Calculated properties

1. Ca6Ta6W2N15Cl (R3m): DFT (PBEsol) density of states within about 0.4 eV of the Fermi level 0.391 states/eV per atom
2. orthorhombic titanium arsenide (Ti2As) (Pnma, #62), Sn on the As site (Sn_{As}), 1 in 8: r²SCAN-L density of states within about 0.4 eV of the Fermi level 0.885 states/eV per atom
3. tetragonal intermetallic CrFeRh14 (P4/mmm, #123), neutral vacant Rh site (Va_{Rh}) (site 5 of 5), 32-atom cell: DFT (PBEsol) density of states within about 0.4 eV of the Fermi level 1.285 states/eV per atom, spin polarisation near the Fermi level 6.47 %, net spin moment of the cell 7.022 μB, largest spin moment on one atom 2.798 μB
4. rhombohedral tantalum niobium tungsten carbide (TaNbW2C3) (R3m, #160): HSE12s density of states within about 0.4 eV of the Fermi level 0.385 states/eV per atom
5. BaMg2Zn2Ge2 (R-3m), Si substituting for Ge, 1 in 8: DFT (PBEsol) (remark: doubtful) density of states within about 0.4 eV of the Fermi level 0.266 states/eV per atom
6. cubic rubidium osmium fluoride (Rb2OsF6) (Fm-3m, #225): DFT (PBEsol) density of states within about 0.4 eV of the Fermi level 0.465 states/eV per atom, spin polarisation near the Fermi level -99.62 %, largest spin moment on one atom 1.137 μB
7. orthorhombic intermetallic Pd14CuBi (Amm2, #38), neutral Cu-on-Pd antisite (Cu_{Pd}) (site 6 of 7), 32-atom cell: r2SCAN meta-GGA density of states within about 0.4 eV of the Fermi level 1.226 states/eV per atom
8. tetragonal iron hemiboride: HSE06 hybrid DFT density of states within about 0.4 eV of the Fermi level 0.308 states/eV per atom, spin polarisation near the Fermi level -23.36 %, largest spin moment on one atom 2.951 μB [measured: ordered moment 1.9 μB (tetragonal CuAl2-type, for Fe)]